{"compound": "CdAlS2Cl", "space_group": "P2/m", "method": "DFT (r2SCAN)", "E_form [eV per atom]": -0.93}
{"compound": "L12 Fe₃Pt", "space_group": "Pm-3m, cubic", "method": "LAK", "mean atomic volume [Å^3/atom]": 13.8, "expt.": "volume 14.49 Å³/atom (diffraction)"}
{"compound": "Nb₂CO", "space_group": "P3m1, trigonal", "method": "DFT-PBE", "density of states N(E) averaged over approximately EF ± 0.2 eV [states/eV per atom]": 0.290, "average Fermi velocity [10⁵ m/s]": 2.775, "VRH shear modulus G [GPa]": 43.68, "VRH Young's modulus [GPa]": 121.8, "single-crystal elastic constant C11 [GPa]": 216.4, "single-crystal elastic constant C12 [GPa]": 166.0}
{"compound": "MoWS₂Se₂", "space_group": "P-6m2, hexagonal", "method": "PBE+D3(BJ)", "electron effective mass m* [m₀]": 0.50}
{"compound": "SnVSe₃S", "system": "2D sheet, biaxial strain ε∥ = +1.6%", "method": "RPBE", "computed band gap [eV]": 0.00}
{"compound": "Al₃PAs₂", "space_group": "Imm2, orthorhombic", "method": "GFN1-xTB (tight binding)", "lowest Γ-point phonon frequency excluding acoustic modes (imaginary reported as negative) [cm-1]": 67.67}
{"compound": "InBAl₂As₄", "space_group": "Pm, monoclinic", "method": "DFT (LDA)", "smallest first-neighbour distance of indium [Å]": 2.553, "longest In–X distance (X = first-shell neighbor) [Å]": 2.567}
{"compound": "Al₅InAs₆", "space_group": "P3m1, trigonal", "method": "revPBE+D3", "computed minimum vertical band gap [eV]": 1.206}
{"compound": "PbCdSSe", "space_group": "P4/mmm", "method": "rSCAN", "density of states N(E) averaged over approximately EF ± 0.2 eV [states/eV per atom]": 0.117}
{"compound": "MnSbSe2I", "space_group": "C2/m", "system": "spins ferromagnetic", "method": "DFT (LDA)", "mean atomic volume [Å^3/atom]": 24.8, "expt.": "MnSbSe2I (C2/m): volume 27.15 Å³/atom (153 K, diffraction)"}
{"compound": "IrPt₃Si₄", "space_group": "Cm, monoclinic", "system": "uniaxially strained by -0.5% along [001]", "method": "DFT (r2SCAN)", "computed band gap [eV]": 0.00}
{"compound": "AlGaBiInSb₄", "space_group": "Ama2, orthorhombic", "method": "DFT-PBEsol", "density of states N(E) averaged over approximately EF ± 0.4 eV [states/eV per atom]": 0.257, "total energy with respect to the I-4-ordered phase [meV/atom]": -0.818}
{"compound": "La₂Be₃P₄", "space_group": "P-6m2, hexagonal", "system": "biaxially strained by -0.75% in the (0001) plane", "method": "PBE+D3", "remark": "doubtful; without LO-TO splitting", "top zone-centre optical mode [cm-1]": 689}
{"compound": "V₂GdLaO₆", "space_group": "P4/mmm, tetragonal", "method": "DFT (r2SCAN)", "remark": "not the ground state; doubtful", "net magnetization [μB per atom]": 1.09}
{"compound": "InAs", "space_group": "Pa-3, cubic", "method": "DFT-PBE", "compression modulus [GPa]": 48, "expt.": "InAs (F-43m): bulk modulus 61 GPa"}
{"compound": "RuMo", "space_group": "P-6m2, hexagonal", "system": "under 5 GPa", "method": "DFT-PBEsol", "remark": "without LO-TO splitting", "top zone-centre optical mode [cm-1]": 177}